| crystal | symmetry | functional | average volume per atom [Å³ per atom] | experiment |
|---|---|---|---|---|
| Bi4Sb2S2Te7 | P1 | PET-OMat-S+D3(BJ) (machine-learned potential) | 31.3 | - |
| Li2AcBS4 | I-42m, tetragonal | PET-MAD-S 1.6 (machine-learned potential) | 19.0 | - |
| ScCr5 intermetallic | C2/m, monoclinic | DFT-r2SCAN | 12.7 | - |
| K4Pt2TeSe3 | Cm, monoclinic | DFT-HSE06 | 28.9 | - |
| Rb2PbCd2Se4 (rubidium lead cadmium selenide) | C2/m, monoclinic | DFT-PBEsol | 30.4 | - |
| MnCo2Pt5 intermetallic | Fmm2, orthorhombic | DFT-PBEsol | 13.9 | - |
| In5As4Sb | I-4, tetragonal | GFN1-xTB (tight binding) | 29.3 | - |
| Ti2Pt2S5O3 | Cm, monoclinic | DFT-PBEsol | 15.2 | - |
| ScGeBiTe4 | R3m, rhombohedral | r2SCAN+rVV10 | 30.6 | - |
| MgLaInSiO6 | I-4, tetragonal | rMS-RPBEl | 10.8 | - |
| CsIO3 | Pmn2_1, orthorhombic | DFT-r2SCAN | 20.5 | CsIO3 (R3m): volume = 20.37 Å³/atom (296 K, diffraction) |
| CrCo2Ge | Cmmm | DFT-PBEsol | 11.5 | - |
| Sn3Pb intermetallic | I-42d, tetragonal | DFT-HSE06 | 28.6 | - |
| InAgGa2S4 (indium silver gallium sulfide) | I4/m, tetragonal | PET-OMat-S (machine-learned potential) | 23.0 | - |
| LiTaCoAl | F-43m | r2SCAN+rVV10 | 12.8 | - |
| ScZr2Au6 intermetallic | C2/m, monoclinic | DFT-PBEsol | 18.3 | - |